CsAgC2 in P4/mmm by DFT-LDA => average volume per atom 28 Å³ per atom
L10 CoPt in P4/mmm by OFR2 => net magnetization 1.1 μB/atom [lab value: net moment = 1.2 μB/atom]
NiLaBN in P4/nmm, No. 129 by GGA-PBEsol => elastic stiffness c33 219.0 GPa, elastic stiffness c44 71.09 GPa, ν (Hill average) 0.326, isotropic aggregate V_P 5.901 km s⁻¹, shear sound speed (polycrystalline) 3.000 km s⁻¹, Debye temperature from elastic constants 429.8 K [lab value: Debye temperature = 412 K (polycrystal, calorimetric, heat capacity)]
Au-Cu compound AuCu in Pm-3m, No. 221 by MACE-MPA-0 (machine-learned potential) => total energy with respect to the I41/amd structure -11.55 meV/atom
RhGe2 in I4/mcm by HSE => average volume per atom 15 Å³ per atom
Ni-Cu-Ag compound Ni9CuAg2 in C2/m, No. 12 by GGA-PBEsol (remark: doubtful: it relaxed to a cell whose proportions differ from the given one's by over 8%) => net magnetization 0.4 μB/atom
SrLuZn2Si2 (strontium lutetium zinc silicide) in P-3m1, No. 164, lattice fixed to that of SrLaZn2Si2 by GGA-PBEsol => electronic DOS in a window of about ±0.2 eV centered on the Fermi energy 0.485 states/eV per atom, Drude plasma energy ħω_p averaged over directions 3.320 eV, ħω_p,ab 3.923 eV, bare c-axis plasma frequency ω_p,c 1.510 eV, direction-averaged ρλ 21.41 10⁻¹⁶ Ω m², bulk resistivity × MFP, basal plane 16.06 10⁻¹⁶ Ω m²
Pt-Zn-Ga compound Pt2ZnGa2 in P-3m1, No. 164 by rev-vdW-DF2 => E_f -0.5 eV atom⁻¹
Sr6SSe3Te2 in C2/m, No. 12 by PET-OMAD-S (machine-learned potential) => Voigt–Reuss–Hill shear modulus 26.14 GPa, Hill-averaged Young's modulus 65.60 GPa, ν (Hill average) 0.255, isotropic aggregate V_P 4.136 km s⁻¹, shear sound speed (polycrystalline) 2.372 km s⁻¹, Debye temperature from elastic constants 249.0 K
CGe2Si5 in P3m1, No. 156, +2.25% [11-20]/[1-100] shear strain by DFT-LDA => lowest ω_opt(Γ) (< 0 if imaginary) 73.82 1/cm
K2Ag2ThS4 (potassium silver thorium sulfide) in C2/m, No. 12, uniaxial [100] strain of +0.8% by HSE (remark: without LO-TO splitting) => maximum zone-center phonon frequency (no LO-TO splitting) 285 1/cm
K2MgGeSe4 in I-42m by AM05 => relative permittivity ε_r (electronic contribution, averaged over directions) 5.148, directionally averaged long-wavelength refractive index 2.269, birefringence (n_e − n_o) 0.178